First-principles data

Compound & Symmetry & Case & Method & Remark & Result & observed \\
\hline
In$_{2}$AlGa$_{2}$As$_{5}$ & R3m, rhombohedral & - & HSE06 & - & theoretical band gap 0.81 eV & - \\
PdNi$_{3}$Si$_{8}$ & Pm$\bar{3}$m, cubic & - & r²SCAN+rVV10 & doubtful: it includes the strain energy of another functional's geometry & energy of mixing from NiSi2 and PdSi2 in the Fm-3m structure 17.05 meV/atom & - \\
BaMgInSn2 & I-4m2 & - & r²SCAN & without LO-TO splitting & top optical phonon 198 cm⁻¹ & - \\
Ti3Ir2Pt & P4/mmm & -1.2% biaxial strain in the (001) plane & HISS+SOC & - & density of states within about 0.2 eV of the Fermi level 0.503 states/eV per atom; energy relative to the unstrained cell 5.957 meV/atom; mean in-plane stress, positive in tension -5.598 GPa & - \\
TiHfSe$_{2}$Te$_{2}$ & Pm, monoclinic & +0.5% (100) biaxial strain & r²SCAN+rVV10 & - & density of states within about 0.2 eV of the Fermi level 0.280 states/eV per atom; energy relative to the unstrained cell 0.422 meV/atom; mean in-plane stress, positive in tension 0.575 GPa & - \\
Zr2Pt2Se7Te & P3m1 & +1.5% uniaxial strain along [1-100] & rVV10 & - & volume 24.8 Å³ per atom & - \\
HfPtGe2 & P4/nmm & - & LDA & - & density of states within about 0.2 eV of the Fermi level 0.476 states/eV per atom & - \\
Zn$_{2}$Ca$_{2}$SeS$_{3}$ & C2, monoclinic & - & HSE06 & - & theoretical smallest direct gap 3.280 eV; hole mass (harmonic mean over directions) 0.685 m_e & - \\
HgNa$_{2}$Se$_{2}$ & I4/mmm, tetragonal & +1.6% biaxial strain in (001), no Poisson relaxation & r²SCAN & - & mean electronic relative permittivity 4.063; long-wavelength refractive index (mean over directions) 2.016 & - \\
CsAuZrF6 & C2 & on the lattice of CsInZrF6 & GGA-PBEsol & - & mean distance to the nearest neighbour 2.169 Å; mean distance from the Au site to its 6 nearest neighbours 2.643 Å & - \\
Sr2CuS3 & Immm & - & r²SCAN+SOC & - & volume 23.6 Å³ per atom & - \\
CsKH2I4 & I422 & on the lattice of CsRbH2I4 & HSE06 & - & theoretical band gap 4.56 eV & - \\
Ba3Ca3Bi2SbH3 & R32 & at 2 GPa & HSE03 & - & theoretical smallest direct gap 0.961 eV & - \\
Y$_{3}$O & P6$_{3}$22, hexagonal & - & LDA & - & theoretical band gap 0.00 eV & - \\
ZrTi2Ru & P4mm & - & HSE06 & - & volume 17.2 Å³ per atom & - \\
CdI2-type SiS$_{2}$ & - & +1% [11$\bar{2}$0] uniaxial strain, lateral dimensions fixed & PBEsol+D3(BJ) & - & theoretical band gap 0.98 eV & - \\
CSe$_{2}$ & Pa$\bar{3}$, cubic & - & rev-vdW-DF2 & - & theoretical smallest direct gap 2.378 eV & - \\
V$_{2}$Ni$_{3}$O$_{8}$ & P$\bar{1}$, triclinic & - & GGA-PBEsol & - & bulk modulus 62 GPa & V2Ni3O8 (orthorhombic kagome staircase): bulk modulus = 139 GPa (powder, 298 K, third-order Birch-Murnaghan fit, hydrostatic data to 7.6 GPa, high-pressure XRD) \\
RePd2PtO6 & Cmmm & - & HSE06 & doubtful: it relaxed to a cell whose proportions differ from the given one's by over 8% & lowest optical phonon at the zone centre (negative if imaginary) -183.8 cm⁻¹ & - \\
CsCl-type KH & Pm$\bar{3}$m, cubic & +1.2% (001) biaxial strain & LDA & - & volume 17.4 Å³ per atom & unstrained KH (Fm-3m): volume = 23.15 Å³/atom (diffraction) \\
GaMn$_{2}$AgSe$_{4}$ & I$\bar{4}$2m, tetragonal & - & r²SCAN & not the ground state & hole mass (harmonic mean over directions) 0.259 m_e; largest spin moment on one atom 4.479 μB & - \\
Al$_{2}$Cu$_{3}$Ru & Cmmm, orthorhombic & cell parameters taken from NiCu$_{3}$Al$_{2}$ & SevenNet-0 (machine-learned potential) & - & lowest optical phonon at the zone centre (negative if imaginary) 130.5 cm⁻¹ & - \\
AuAgLa$_{2}$ & R$\bar{3}$m, rhombohedral & - & r²SCAN & - & density 7.904 g/cm³; mean distance to the nearest neighbour 3.115 Å; lattice constant a 4.212 Å; lattice constant c 23.91 Å; mean distance from the Ag site to its 6 nearest neighbours 3.203 Å & - \\
OsCsF$_{6}$ & R$\bar{3}$, rhombohedral & ε_[1$\bar{1}$00] = -1.5%, uniaxial & r²SCAN+D3(BJ)-ATM & - & volume 17.3 Å³ per atom & - \\
Al$_{3}$CuNiCo & Amm2, orthorhombic & - & HSEsol & - & volume 12.1 Å³ per atom & - \\
zinc-blende BeO & - & - & AM05 & - & static permittivity 7.1 & BeO (P63mc): static permittivity = 6.9 (ceramic, at 1 MHz) \\
InNaCs$_{2}$H$_{6}$ & Fm$\bar{3}$m, cubic & - & LDA & - & volume 15.8 Å³ per atom & - \\
MoWGe4 & Cmmm & at 3 GPa & r²SCAN & - & lattice constant a 4.671 Å; lattice constant b 8.143 Å; lattice constant c 4.673 Å; density 10.66 g/cm³; mean distance to the nearest neighbour 2.656 Å; shortest distance from Mo to its first shell of neighbours 2.683 Å & - \\
Pt$_{2}$NaSe$_{3}$ & R$\bar{3}$m, rhombohedral & - & r²SCAN+SOC & - & energy of formation -0.64 eV per atom & - \\
ordered InP$_{0.8}$Sb$_{0.2}$ & Imm2, orthorhombic & -2.4% (100) biaxial strain & OFR2 & - & energy relative to the unstrained cell 13.32 meV/atom; mean in-plane stress, positive in tension -2.904 GPa & - \\
A15 AlMo$_{3}$ & Pm$\bar{3}$n, cubic & - & GGA-PBEsol & - & bulk modulus 240 GPa & - \\
KN3 & R-3m & +4.5% shear strain between [1-100] and [11-20] & r²SCAN+D3(BJ)-ATM & - & theoretical band gap 4.69 eV & - \\